First-principles data

We ran r2SCAN meta-GGA on the (101̄0) face of hexagonal diplatinum silicide (film 5.6 angstroms in thickness) and found that its surface energy σ is 1.68 J/m2.
We ran PBE+D3(BJ) on the (100) face of GaIn₂P₃ (I4̄m2) (film 4.1 angstroms in thickness) and found that its IP is 5.38 eV.
When the (010) face of In₃PSb₂ (Imm2) (film 20.1 angstroms in thickness) is calculated with HSE06+D3(BJ), the E_vac − E_CBM is 4.04 eV.
We ran DFT (PBE) on Mo substituting for V in NbVO5 (Pnma) (1 in 4) and found that its ΔE_sub is 1.68 eV.
When the (110) surface of B2 MgAu (Pm-3m) (11.5 Å film) is calculated with DFT (PBE) (remark: doubtful), the DOS within ~0.2 eV of EF is 0.273 states/eV per atom.
We ran DFT (PBE) on ordered CdSe₀.₃₇₅S₀.₁₂₅Te₀.₅ (P3m1) (remark: doubtful: the gap is so narrow that the bands may be inverted) and found that its harmonic mean of the directional hole effective masses is 0.128 m_e.
We ran r2SCAN meta-GGA on cubic perovskite rubidium zinc fluoride (Pm3̄m) and found that its unit-cell edge length a is 4.107 Å. In experiments on it, a = 4.122 Å.
When molybdomenite (lead selenite) is calculated with PET-OMAD-S (machine-learned potential), the cell volume per atom is 15.6 Å^3/atom. Experiment gives it a volume of 16.00 Å³/atom (diffraction).
We ran DFT (PBE) on L10 iron palladium and found that its calculated electronic band gap is 0.00 eV.
When the (001) face of TiGeSi (P2/c) (film 8.6 angstroms in thickness) is calculated with MACE-MPA-0 (machine-learned potential), the surface energy σ is 1.53 J/m2.
We ran HSE06@PBE on the (112̄0) face of Al₂BAs₃ (P3m1) (film 9.5 angstroms in thickness) and found that its E_vac − E_CBM is 4.22 eV.
When Zr2SnGeO8 (I-42m) is calculated with mBJ, the average electron effective mass is 0.59 m_e.
When a 2D sheet of HfSSe is calculated with PW91, the calculated electronic band gap is 0.72 eV.
We ran PET-OMAD-S (machine-learned potential) on the (112̄0) face of Ti₂NCl (P6̄m2) (film 7.5 angstroms in thickness) and found that its surface energy σ is 1.15 J/m2.
When SnGe (F-43m) is calculated with PET-OMat-S (machine-learned potential), the formation energy is 0.03 eV per atom.
When the V_{Cd}[0] defect (3-fold site) in Cd₄RbAs₃ (R3̄m) (supercell size: 32 atoms, reference: pure elements) is calculated with DFT (PBEsol), the formation enthalpy is 1.84 eV.